Computed values

compound, symmetry, system, experimental value, functional, remark, result
Nb, Im-3m, uniaxial strain ε = -1% along [110], unstrained Nb (Im-3m): volume 18.07 Å³/atom (diffraction), r2SCAN, -, atomic volume 18.0 Å^3/atom
Hf3SiN4, Pm-3m, -, -, PET-OMat-S (machine-learned potential), -, B0 220 GPa
NbWSi4, P4/mmm, -, -, PBEsol, doubtful, c-axis Drude plasma frequency 2.284 eV
AlGaN2, R3m, at p = 1.5 GPa, -, GW (G0W0 from PBEsol), -, computed bandgap energy 4.17 eV
InAl3Sb4, P-43m, -, -, LDA, -, atomic volume 29.6 Å^3/atom
B2 RhY, -, -, volume 19.77 Å³/atom (diffraction), MACE-MPA-0 (machine-learned potential), -, atomic volume 20.3 Å^3/atom
2H-NbLiS2, -, -, -, PET-OMAD-S (machine-learned potential), without LO-TO splitting, ω_max(Γ) 400 1/cm
WV2CN2, P3m1, -, -, PBE, -, electronic density of states near the Fermi level (within about 0.2 eV) 0.249 states/eV per atom
LaIrSi3, I4mm, +1% biaxial strain in the (001) plane, -, PBE, -, electronic density of states near the Fermi level (within about 0.2 eV) 0.340 states/eV per atom; ΔE vs. the undeformed cell 2.440 meV/atom; mean in-plane normal stress in the tension-positive convention 2.102 GPa
NbAlO4, C2/c, -, -, PBEsol, -, shear modulus (VRH average) 98.63 GPa; Hill-averaged Young's modulus 259.3 GPa; ν (Hill average) 0.314; polycrystalline longitudinal sound velocity 8.197 km/s; isotropic aggregate VS 4.266 km/s
Ag2YB2C, I4/mmm, -, -, r2SCAN, -, computed bandgap energy 0.00 eV
NbVCS, R3m, -, -, PBEsol, -, lowest zone-center optical phonon frequency (negative if imaginary) 204.8 1/cm; phonon-limited basal-plane resistivity at 300 K 20.39 μΩ cm; 300 K lattice-scattering resistivity along c 66.84 μΩ cm; λ 0.380; average distance an electron travels between collisions at 300 K 4.864 nm
CsCl-type AlCo, -, at p = 5 GPa, -, PW91, -, atomic volume 11.4 Å^3/atom
WAlC2, P-6m2, -, -, PET-OMat-S (machine-learned potential), -, shear modulus (VRH average) 85.82 GPa; Hill-averaged Young's modulus 228.2 GPa; ν (Hill average) 0.330; polycrystalline longitudinal sound velocity 6.374 km/s; isotropic aggregate VS 3.213 km/s; ΘD (elastic) 472.1 K
rock-salt YS, Fm-3m, -, -, PBEsol, doubtful, electrical resistivity at 300 K 19.5 μΩ cm
InScN2, P-4m2, +1% biaxial strain parallel to (001), -, PBEsol, -, strain along the (001) plane normal -1.513 %
CuAuInSb, P3m1, -, -, PBEsol, -, electrical resistivity at 300 K 9.6 μΩ cm
Al2CuRu, P4/mmm, -, -, PBEsol, -, B0 172 GPa
Al, Fm-3m, -, volume 16.41 Å³/atom (diffraction), r2SCAN, -, atomic volume 15.9 Å^3/atom
GeC, R-3m, uniaxial strain ε = -1.2% along [0001], -, PBEsol, -, computed bandgap energy 0.51 eV
AuCu3-type In3Sc, -, using the YIn3 cell parameters, -, LDA, -, electronic density of states near the Fermi level (within about 0.2 eV) 0.498 states/eV per atom; Fermi-surface average of vF 6.391 10⁵ m/s
cubic Mg2Si, -, -2.4% biaxial strain parallel to (001), "unstrained Mg2Si (Fm-3m): shear modulus 47.6 GPa (single crystal, isotropic average of measured single-crystal elastic constants); unstrained Mg2Si (antifluorite, Fm-3m): Young's modulus 120 GPa", PBEsol, -, shear modulus (VRH average) 50.27 GPa; Hill-averaged Young's modulus 120.0 GPa; ΔE vs. the undeformed cell 11.25 meV/atom; mean in-plane normal stress in the tension-positive convention -3.506 GPa; polycrystalline longitudinal sound velocity 7.947 km/s; isotropic aggregate VS 4.897 km/s
TiPbO3, P4mm, at p = 12 GPa, -, r2SCAN, -, computed bandgap energy 1.85 eV
In3PAsSb, Imm2, -, -, PET-OMAD-S (machine-learned potential), -, shear modulus (VRH average) 22.65 GPa; Hill-averaged Young's modulus 59.35 GPa; ν (Hill average) 0.310; Vickers hardness HV from an empirical formula 3.420 GPa; polycrystalline longitudinal sound velocity 3.898 km/s; isotropic aggregate VS 2.045 km/s
InBPSb, R3m, -, -, PBEsol, without LO-TO splitting, ω_max(Γ) 681 1/cm
GeSi3, P3m1, +0.8% biaxial strain parallel to (0001), -, Tersoff (force field), -, atomic volume 20.9 Å^3/atom
MgO, Fm-3m, at 6 GPa, "MgO (Fm-3m) at ambient pressure: shear modulus 130 GPa, C11 293 GPa (single crystal); MgO (cubic, Fm-3m) at ambient pressure: Young's modulus 320 GPa, C44 155 GPa (single crystal, 298 K); MgO (rock salt, Fm-3m) at ambient pressure: C12 95.1 GPa (single crystal, 300 K, Brillouin light scattering with XRD)", PBEsol, -, shear modulus (VRH average) 138.4 GPa; Hill-averaged Young's modulus 331.2 GPa; elastic tensor component C11 345.5 GPa; elastic tensor component C12 99.90 GPa; elastic tensor component C44 150.0 GPa
NiAs-type MgSe, P63/mmc, -, "MgSe (zinc blende, F-43m): band gap 4.05 eV (300 K)", PBE, -, computed lowest direct band-gap energy E_dir 2.253 eV
rutile GeO2, P42/mnm, -, volume 9.23 Å³/atom (diffraction), PBEsol, -, atomic volume 9.4 Å^3/atom
BiMgTl, P4/nmm, using the KMgBi cell parameters, -, r2SCAN, doubtful: the gap is so narrow that the bands may be crossed or inverted, computed bandgap energy 0.12 eV
ZnPbSe2, P-4m2, -, -, PBEsol, doubtful, "relative permittivity εr (electronic contribution, averaged over directions) 9.205; mean long-wavelength refractive index 3.034"
ZnTe, F-43m, -, band gap 2.2 eV (approximate), HSE06, -, computed lowest direct band-gap energy E_dir 2.262 eV